Simulation summary

At the HSE12s level, Sb substituting for Pt in Pt2Si (I4/mmm) (6.25% Sb) shows a density of states within about 0.4 eV of the Fermi level of 0.281 states/eV per atom. According to LDA, Ga3AlP3As (Pm) has a calculated band gap of 1.15 eV. At the r2SCAN level, a neutral Mg-site vacancy (VMg) in intermetallic CaMg4Ag2 (P4_2/mnm) (supercell size: 28 atoms, reference: pure elements) shows a defect formation energy of 1.27 eV. At the HSE06 level, intermetallic NbNi5 (F-43m) shows a bulk modulus of 231 GPa. As measured, bulk LiAlSe2 (Pna21) has a band gap of 3.6 eV (powder, optical band gap). At the HSE06 level, the (010) facet of lithium aluminum selenide (Pna2_1) (slab thickness = 16.5 Å) shows a calculated smallest direct gap of 4.018 eV. According to SCAN, a neutral Ca-on-Cu antisite defect (CaCu) (5-fold site) in CaCu2P2 (calcium copper phosphide) (P4/nmm) (supercell size: 30 atoms, reference: pure elements) (remark: doubtful: it includes the strain energy of another functional's geometry) has a defect formation energy of 0.83 eV. According to SG4, the (010) facet of ordered Mg0.2Zn0.8Se0.8Te0.2 (Imm2) (slab thickness = 4.1 Å) has a calculated band gap of 2.12 eV. At the r2SCAN level, the (101) facet of BaRuP (barium ruthenium phosphide) (P4/nmm) (slab thickness = 14.9 Å) shows a density of states within about 0.2 eV of the Fermi level of 0.609 states/eV per atom. According to r²SCAN+SOC, Ir substituting for Pd in L12 PdCu3 (Pm-3m) (1 in 8) has a substitution energy of 0.89 eV. At the BEEF-vdW level, a neutral Ni vacancy (site 1 of 4) in Mg3HfNi8 (Cm) (36-atom cell) shows a density of states within about 0.4 eV of the Fermi level of 0.869 states/eV per atom. According to optB88-vdW, the (10-10) facet of intermetallic Mg3Pd2Ag3 (P-62m) (slab thickness = 12.6 Å) (remark: doubtful: it includes the strain energy of another functional's geometry) has a surface energy of 1.24 J/m². At the r2SCAN level, NbNi2Si2 (niobium nickel silicide) (I4/mmm) shows a lattice constant a of 3.587 Å and a lattice constant c of 9.921 Å. At the HSE06 level, a Ti-on-Mo substitution (TiMo) in dimolybdenum carbide (P-31m) (sublattice concentration 1/18) shows a density of states within about 0.4 eV of the Fermi level of 0.460 states/eV per atom. At the r2SCAN level, intermetallic Mg5Zr3Ta (Imm2) shows a density of 4.820 g/cm³, a mean distance to the nearest neighbour of 2.971 Å, a lattice constant a of 3.881 Å, a lattice constant b of 10.15 Å, a lattice constant c of 10.07 Å and a mean distance from Zr to its 12 nearest neighbours of 3.146 Å. According to HISS, the (100) facet of magnesium acetylide (P4_2/mnm) (slab thickness = 15.7 Å) has an ionization potential of 7.61 eV. At the HSE06 level, InBN2 (I-42d) shows a calculated smallest direct gap of 3.145 eV. According to r2SCAN, a neutral As-on-Ga antisite (site 2 of 3) in In5Ga3As5Sb3 (Cm) (48-atom cell) has a mean outward shift of the defect site's first shell of neighbours of 0.124 Å and a largest shift of a host atom of 0.194 Å. According to HSE06, intermetallic MgGa (P-1) has a calculated band gap of 0.00 eV. At the r²SCAN-L level, a Cd-on-In substitution (CdIn) in Cu2TlInS4 (copper thallium indium sulfide) (I-4) (sublattice concentration 1/4) shows a calculated gap between filled and empty levels of 0.000 eV. At the MEAM (force field) level, intermetallic MnFe7 (Cmmm) shows a lowest optical phonon at the zone centre (negative if imaginary) of 49.04 cm⁻¹. According to HSE06, PdSi3P2 (P1) has a hole mass (harmonic mean over directions) of 0.279 m_e. According to HSE06, a F-on-O substitution (FO) in aluminum niobate (F-43m) (sublattice concentration 1/16) (remark: doubtful: differences from other cells or methods may come from unequal k-meshes, smearings or other settings) has a largest spin moment on one atom of 0.754 μB. According to r2SCAN, a neutral Sc-on-Zn antisite defect (ScZn) in intermetallic ScZn2Ga (P4/mmm) (supercell size: 32 atoms) has a density of states within about 0.4 eV of the Fermi level of 0.516 states/eV per atom. At the HISS level, a neutral Au-on-Ag antisite defect (AuAg) (site 1 of 7) in intermetallic AuAg12Sn3 (Amm2) (supercell size: 32 atoms) shows a density of states within about 0.4 eV of the Fermi level of 0.240 states/eV per atom.